| compound | space group | lab value | method | result |
|---|---|---|---|---|
| Pu(TeO3)2 | P21/c, no. 14 | volume = 14.92 Å³/atom (diffraction) | r²SCAN+U | volume 15 Å³/atom |
| ErMg2 | P63/mmc | - | r²SCAN | resistivity times mean free path along worst axis 17.5 ×10⁻¹⁶ Ω m² |